1. chalcopyrite magnesium silicon phosphide: M06-SX calculated smallest direct gap 1.996 eV [measured: band gap 2.34 eV (chalcopyrite, UV-vis-NIR transmittance)]